| formula | space group | case | measured | method | calculated smallest direct gap [eV] |
|---|---|---|---|---|---|
| Ge3Si7 | Cm, monoclinic | +1.2% [100] uniaxial strain | - | GFN1-xTB (tight binding) | 0.530 |
| InSSbTe2 | - | atomically thin sheet | - | HSE03 | 1.268 |
| cubic caesium tin chloride | Pm-3m, cubic | - | band gap = 2.83 eV (cubic perovskite, powder, 300 K, UV-visible diffuse reflectance) | RPBE | 1.379 |
| GeSi | Pnma, orthorhombic | +3% [010] uniaxial strain | - | PBE0 | 1.165 |
| Cd4SSe2Te | Pmm2 | +2% uniaxial strain along [010] | - | hybrid DFT (HSE06) | 1.137 |
| BiLaO6Sc2 | P4/mmm, tetragonal | - | - | DFT (PBEsol) | 1.913 |
| Cd2SSe | Pmc21 | - | - | hybrid DFT (HSE06) | 1.913 |
| Ga2PAs | P3m1 | at 4.5 GPa | GaP0.5As0.5 (alloy, F-43m): smallest direct gap = 2.04 eV (polycrystal, 1e+17 carriers per cm³, 300 K, electroreflectance) | HSE06@PBE | 1.796 |
| As2In3P | Pmm2, orthorhombic | biaxially strained by -2% in the (001) plane | unstrained As2In3P (alloy, F-43m): band gap = 0.7 eV (0 K, transmission edge and photoluminescence) | hybrid DFT (HSE06) | 0.687 |
| LiF | Fm-3m | at 7.5 GPa | LiF (Fm-3m) at ambient pressure: band gap = 14.2 eV | DFT (r2SCAN) | 11.46 |
| MgO (magnesium monoxide) | Fm-3m, cubic | under 3 GPa | MgO (rock-salt, Fm-3m) at ambient pressure: band gap = 8.0 eV (approximate value) | GW (G0W0@PBE) | 7.562 |
| Al3Ga2InP6 | Pm, monoclinic | biaxially strained by +1.5% in the (010) plane | - | HSE06@PBE | 2.095 |